Simulation summary

formula	space group	case	method	remark	result	lab value
tetragonal LuVO4 (lutetium vanadium oxide)	I41/a	in the ScVO4 lattice	hybrid DFT (HSE06)	-	calculated band gap 4.2 eV	LuVO4 (I41/amd): optical gap 3.76 eV (at an unstated temperature, by optical absorption, on a single crystal)
tetragonal Ca8Cd3Ag intermetallic	P422	-	DFT-PBEsol	-	volume 32 Å³/atom	-
tetragonal CaNbP (calcium niobium phosphide)	P4/nmm	-	r2SCAN+rVV10	-	formation energy -0.9 eV/atom	-
tetragonal Al2BP3	I-4m2	-	DFT (LDA)	-	volume 17 Å³/atom	-
hexagonal CaCuP (calcium copper phosphide)	P63/mmc	-	MACE-MPA-0 (machine-learned potential)	-	lowest optical phonon at the zone centre (negative if imaginary) 94.76 cm⁻¹	-
Hg3Se2Te	Imm2	-	DFT-PBEsol	doubtful: two programs disagree under PBEsol	mean lattice thermal conductivity at 300 K 0.945 W/(m K); mean lattice thermal conductivity at 300 K with a single isotope of each element 0.947 W/(m K)	-
trigonal Ti2Ru3Sn intermetallic	P-3m1	-	hybrid DFT (HSE06)	-	formation energy -0.9 eV/atom	-
CdGaPSe	R3m	-	B3PW91	-	calculated smallest direct gap 1.801 eV	-
CaMn2NP	Cmcm	-	DFT (r2SCAN)	doubtful	volume 14 Å³/atom	-
Sr2Ir3Ag	R-3m	-	SG4	-	calculated band gap 0.0 eV	-
orthorhombic Sc4Pd3AuAg4 intermetallic	Imm2	-	SevenNet-l3i5 (machine-learned potential)	-	shear modulus (Hill average) 28.36 GPa; Young's modulus (Hill average) 78.10 GPa; highest zone-centre vibration of the computed cell 214.0 cm⁻¹; energy of mixing from ScAuAg and ScPdAg in the I4mm structure 0.231 meV/atom; Poisson's ratio (Hill average) 0.377; longitudinal speed of sound in a polycrystal 4.113 km/s	-
cubic Ca3PbF8 (calcium lead fluoride)	Pm-3m	-	HSE06+BSE	-	binding energy of the lowest direct exciton 1.438 eV; energy of the lowest bright exciton 5.644 eV; refractive index at 589 nm with excitons 1.684	-